DFT results

formula & symmetry & system & functional & result & lab value \\
\hline
K$_2$GeCl$_6$ & #87 & under +3% shear between [100] and [001] & evGW@r2SCAN & calculated min. direct gap 5.691 eV & - \\
Ba2HfZrO6 & Fm-3m & - & BEEF-vdW & calculated min. direct gap 3.441 eV & - \\
Ca$_3$MgO$_4$ (calcium magnesium oxide) & #65 & -0.8% [001] uniaxial strain & DD-RSH-CAM & calculated min. direct gap 7.381 eV & - \\
SrCdOTe & P63mc & - & HISS & calculated min. direct gap 2.414 eV; hole effective mass (harmonic mean over directions) 0.347 m_0; G$_{Hill}$ 22.21 GPa; isotropic Young's modulus in the Voigt–Reuss–Hill (VRH) scheme 57.70 GPa; second-order elastic constant C$_{11}$ 84.75 GPa; second-order elastic constant C$_{12}$ 38.91 GPa & - \\
In5GaAs2Sb4 & C2 & - & HISS & calculated min. direct gap 0.546 eV; hole effective mass (harmonic mean over directions) 0.085 m_0 & - \\
CdLuNO & #51 & with the lattice vectors of MgLuNO & LDA & calculated min. direct gap 0.730 eV & - \\
Ba$_2$WO$_5$ (barium tungsten oxide) & #62 & uniaxially strained by +3.6% along [100], zero transverse strain & RS-DDH & calculated min. direct gap 5.053 eV & unstrained Ba2WO5 (Pnma): band gap = 3.9 eV (powder, UV-vis diffuse reflectance) \\
Ag2Na3H5 & C2/m & - & BEEF-vdW & calculated min. direct gap 1.925 eV & - \\
GeSi$_3$ & #115 & +2.4% [100] uniaxial strain & r2SCAN-L & calculated min. direct gap 0.560 eV & - \\
Ag2SnCdCl6 & R3 & - & evGW0@r2SCAN & calculated min. direct gap 4.824 eV & - \\
In2GaAl2Sb5 & R3m & at 1 GPa & B1WC & calculated min. direct gap 0.683 eV & - \\
HfZr$_2$TiO$_8$ (hafnium zirconium titanium oxide) & #35 & - & HSE06 & calculated min. direct gap 4.268 eV & - \\
PbGeSiN$_4$ & #74 & - & M05 & calculated min. direct gap 2.522 eV & - \\
BeCdZn$_2$S$_4$ (beryllium cadmium zinc sulfide) & #160 & (0001) plane strained biaxially by +3% & HSE06 & calculated min. direct gap 2.946 eV & - \\
In3AlSb3As & Cm & - & B3PW91 & calculated min. direct gap 0.937 eV & - \\
Cs$_2$SeCl$_4$Br$_2$ & #139 & (001) plane strained biaxially by -1.5% & r2SCAN & calculated min. direct gap 2.692 eV & - \\
Ag2CdGeSe3Te & Cm & -0.8% biaxial strain in the (010) plane & r2SCAN & calculated min. direct gap 0.208 eV & - \\
Bi$_2$O$_3$ (bismuth trioxide) & #43 & - & MVS & calculated min. direct gap 2.263 eV & Bi2O3 (β, tetragonal, P-421c): band gap = 2.58 eV \\
half-Heusler TiIrAs & - & (001) plane strained biaxially by -0.5% & PBE0 & calculated min. direct gap 2.260 eV & - \\
PbZn$_3$SSe$_3$ & #156 & with the lattice vectors of CdZn$_3$SSe$_3$ & PBEsol & calculated min. direct gap 1.239 eV & - \\
LiSrP (lithium strontium phosphide) & #194 & - & HSE06 & calculated min. direct gap 2.163 eV; median energy of optical transitions 4.813 eV & - \\
rhombohedral barium titanium oxide & - & +2.25% [11$\bar{2}$0] uniaxial strain & optB86b-vdW & calculated min. direct gap 2.661 eV & unstrained BaTiO3 (tetragonal, P4mm): smallest direct gap = 3.13 eV (single crystal, 298 K, from k^2 extrapolation, optical absorption edge) \\
HgMgS2 & P3m1 & - & HSE06 & calculated min. direct gap 1.795 eV & - \\
CsPbCO$_3$F & #187 & (0001) plane strained biaxially by +1.5% & PBEsol & calculated min. direct gap 3.742 eV & - \\